{"formula": "B3CHf3", "sg": "Cmcm", "xc": "DFT-PBEsol", "average volume per atom [Å3/atom]": 11.4}
{"formula": "(11-1) IrS5Y6 surface", "sg": "C2/m", "xc": "DFT (r2SCAN)", "γ_surf [J m⁻²]": 0.92}
{"formula": "GaMg2N4P", "sg": "Pmn2_1", "xc": "DFT (r2SCAN)", "formation energy [eV per atom]": -0.97}
{"formula": "(0001) 6H-Ba3O9SrTa2 surface", "xc": "DFT (r2SCAN)", "γ_surf [J m⁻²]": 0.87}
{"formula": "(100) ordered Mg0.5Cd0.5O surface", "sg": "Pna2_1", "xc": "DFT (r2SCAN)", "VBM depth below vacuum [eV]": 5.69}
{"formula": "cesium tellurite", "sg": "P321", "xc": "DFT (r2SCAN)", "compression modulus [GPa]": 21}
{"formula": "As4GeHg2Si", "sg": "I-4", "xc": "r2SCAN+rVV10", "average volume per atom [Å3/atom]": 24.4}
{"formula": "ilmenite NiTiO3", "sg": "R-3", "xc": "DFT (r2SCAN)", "average volume per atom [Å3/atom]": 10.0, "measured": "volume 10.08 Å³/atom (diffraction)"}
{"formula": "SrBi2Ta2O9", "sg": "I4/mmm", "case": "(105) surface", "xc": "r2SCAN+rVV10", "γ_surf [J m⁻²]": 1.21}
{"formula": "C2PtTi3", "sg": "P6_3/mmc", "xc": "DFT (r2SCAN)", "average volume per atom [Å3/atom]": 12.1}
{"formula": "YMn3Al4O12", "sg": "Im-3", "xc": "r2SCAN+U", "net magnetization [μB per atom]": 0.00}
{"formula": "ilmenite O3SnTi", "xc": "r2SCAN+U+rVV10", "calculated minimum direct band gap [eV]": 1.69}
{"formula": "TiTe5", "sg": "Cmcm", "case": "(021) surface", "xc": "r2SCAN+rVV10", "work function Φ [eV]": 4.62}
{"formula": "GaAl3N4", "sg": "Pm", "xc": "DD-RSH-CAM with spin-orbit coupling", "calculated VBM–CBM gap [eV]": 5.71, "measured": "Al0.75Ga0.25N (alloy, wurtzite, P63mc): band gap 5.25 eV (film, 300 K, deep-UV photoluminescence)"}
{"formula": "alpha-copper(II) iodate", "xc": "r2SCAN+U+rVV10", "remark": "without scattering by spins", "a-axis lattice thermal conductivity κ_lat at room temperature (r2SCAN+U, phonon BTE) [W/m·K]": 2.27, "κ_lat,b (300 K, BTE, r²SCAN+U) [W/m·K]": 1.56, "r²SCAN+U Boltzmann transport lattice thermal conductivity κ_lat along [001] at room temperature [W/m·K]": 2.26, "orientation-averaged κph at room temperature with all elements monoisotopic (Boltzmann transport, r2SCAN with a Hubbard U correction) [W/m·K]": 2.06, "largest principal value of the r2SCAN+U+vdW lattice thermal conductivity tensor at room temperature [W/m·K]": 2.74}
{"formula": "Cu2SnTe4Tl2", "sg": "Fmm2", "xc": "DFT (r2SCAN)", "formation energy [eV per atom]": -0.23}